Simulation summary

Formula & Space group & Case & Method & Remark & Result & expt. \\
\hline
Co$_4$Pd$_3$Fe$_2$ & C2/m, monoclinic & - & PET-OMat-S (machine-learned potential) & - & Voigt–Reuss–Hill shear modulus 57.38 GPa; Hill-averaged Young's modulus 152.3 GPa; Poisson's ratio (Voigt–Reuss–Hill average) 0.327; v$_L$ (polycrystal) 4.809 km/s; aggregate shear-wave velocity V$_S$ 2.438 km/s; Debye temperature Θ$_D$ from the average sound velocity 348.4 K & - \\
Ge$_3$ZnS$_3$Se & R3m, rhombohedral & - & PET-OMat-S (machine-learned potential) & doubtful: it relaxed to a cell whose proportions differ from the given one's by over 8%; without LO-TO splitting & highest-frequency Γ mode without LO–TO splitting 301 cm⁻¹ & - \\
TiPt$_3$S$_4$Se$_4$ & P3m1, trigonal & at 1 GPa & r²SCAN+D3(BJ) & - & mean density of states in a window of roughly ±0.4 eV centred on E$_F$ 0.241 states/eV per atom & - \\
Ta$_3$MnFe$_2$ & P4/mmm, tetragonal & - & PBEsol & without LO-TO splitting & highest-frequency Γ mode without LO–TO splitting 252 cm⁻¹ & - \\
Ba$_3$CaAg$_4$Se$_2$Te$_2$F$_4$ & I4mm, tetragonal & - & SevenNet-l3i5 (machine-learned potential) & - & cell volume per atom 24 Å³/atom & - \\
HfCo6Ge6 & P6/mmm & +1.6% biaxial strain in the (10-10) plane & r²SCAN+rVV10 & - & mean density of states in a window of roughly ±0.4 eV centred on E$_F$ 0.607 states/eV per atom & - \\
Ga$_2$Al$_2$NAs$_3$ & P-4m2, tetragonal & - & r²SCAN & - & cell volume per atom 19 Å³/atom & - \\
Cd$_6$S$_2$SeTe$_3$ & Cm, monoclinic & +1% isotropic strain within the (001) plane & MS2 & - & hole effective mass (harmonic mean over directions) 0.229 m_0; E$_{strained}$ − E$_{unstrained}$ 0.837 meV/atom; mean biaxial stress (tension positive) 0.511 GPa & - \\
Mo$_4$SiGe & Pmc2$_1$, orthorhombic & - & HSEsol & - & cell volume per atom 15 Å³/atom & - \\
ScSb3Se4Te2 & Cm & -1% uniaxial strain along [010] & HSE06+D3 & - & cell volume per atom 29 Å³/atom & - \\
C$_8$H$_{21}$NO$_4$Te & P-1, triclinic & - & HISS+SOC & - & computed minimum direct band gap 5.766 eV & - \\
VRh$_7$ & P-6m2, hexagonal & - & r²SCAN & - & mean density of states in a window of roughly ±0.2 eV centred on E$_F$ 1.144 states/eV per atom; Voigt–Reuss–Hill shear modulus 120.9 GPa; Hill-averaged Young's modulus 317.0 GPa; C11 469.2 GPa; C12 181.2 GPa; C13 177.0 GPa & - \\
Br & C2/m, monoclinic & - & r²SCAN+D3(BJ) & - & density ρ 3.930 g/cc; average nearest-neighbor distance 2.318 angstrom; unit-cell edge length a 7.061 angstrom; lattice parameter b 4.057 angstrom; unit-cell edge length c 5.256 angstrom; mean first-shell distance ⟨R⟩ for the Br site 2.318 angstrom & Br2 (solid, Cmce): density = 4.05 g/cm³ (solid) \\
In$_3$GaSe$_3$S & Cm, monoclinic & -1% isotropic strain within the (100) plane & HSE06+D3 & - & computed minimum direct band gap 1.691 eV; E$_{strained}$ − E$_{unstrained}$ 1.794 meV/atom; mean biaxial stress (tension positive) -0.989 GPa & - \\
HfWN & P4/nmm & - & HSE06 & - & C33 492.0 GPa; C44 146.5 GPa; Poisson's ratio (Voigt–Reuss–Hill average) 0.263; v$_L$ (polycrystal) 5.655 km/s; aggregate shear-wave velocity V$_S$ 3.206 km/s; Debye temperature Θ$_D$ from the average sound velocity 449.3 K & - \\
pyrochlore Lu$_2$Mn$_2$O$_7$ & - & at 4 GPa & TASK & - & magnetization M 0.5 μ_B/atom & Lu2Mn2O7 (Fd-3m) at ambient pressure: saturation moment per atom = 0.4727 μB (powder, 5 K, magnetization versus field) \\